First-principles data

Q: What does AM05 give for Mg4NAsCl2 (space group I-4m2)?
A: The E$_{form}$ is -1.00 eV/atom.

Task: estimate the rev-vdW-DF2 result for trigonal W$_{2}$Ti$_{2}$Se$_{7}$Te (space group P3m1).
Answer: E$_{form}$ -0.71 eV/atom

Task: estimate the PBEsol result for rhombohedral GaNbCS (space group R3m).
Answer: E$_{form}$ -0.33 eV/atom

Task: estimate the MACE-MPA-0 (machine-learned potential) result for tetragonal ordered PbGe$_{0.5}$Sn$_{0.5}$ (space group P$\bar{4}$m2).
Answer: E$_{form}$ 0.23 eV/atom

Task: estimate the r²SCAN result for TiO2 (space group P42/nmc) (remark: doubtful: it includes the strain energy of another functional's geometry).
Answer: E$_{form}$ -3.18 eV/atom
When TiO2 (phase not stated) is measured, the formation enthalpy is -944.7 kJ/mol (298 K).

Q: What does PBEsol give for cubic SrCaTi$_{2}$O$_{6}$ (space group Fm$\bar{3}$m)?
A: The E$_{form}$ is -3.20 eV/atom.

Q: What does r²SCAN give for monoclinic Bi$_{2}$SeTe$_{2}$ (space group Cm) (remark: doubtful: it includes the strain energy of another functional's geometry)?
A: The E$_{form}$ is -0.23 eV/atom.
Experimentally, Bi2SeTe2 (R-3m) has a formation enthalpy of -101.6 kJ/mol (powder, 298 K, EMF of concentration cells).

Q: What does PBE give for monoclinic Ta$_{2}$W$_{3}$NbC$_{6}$ (space group Cm) (remark: doubtful: it includes the strain energy of another functional's geometry)?
A: The E$_{form}$ is -0.21 eV/atom.

Task: estimate the MACE-MPA-0 (machine-learned potential) result for BaSrSn2Se6 (space group Imm2).
Answer: E$_{form}$ -0.91 eV/atom

Task: estimate the PBE result for rhombohedral La$_{2}$Au$_{4}$AgPb (space group R$\bar{3}$m).
Answer: E$_{form}$ -0.63 eV/atom

Q: What does MS2 give for orthorhombic CoZrH$_{3}$ (space group Cmcm) (spins ferromagnetic) (remark: doubtful: it includes the strain energy of another functional's geometry)?
A: The E$_{form}$ is -0.48 eV/atom.

Task: estimate the PBEsol result for tetragonal silicon dioxide (SiO$_{2}$) (space group I4/mmm).
Answer: E$_{form}$ -2.75 eV/atom
In the lab, SiO2 (P3121) shows a formation enthalpy of -910.9 kJ/mol (298 K, Kubaschewski thermochemical tables).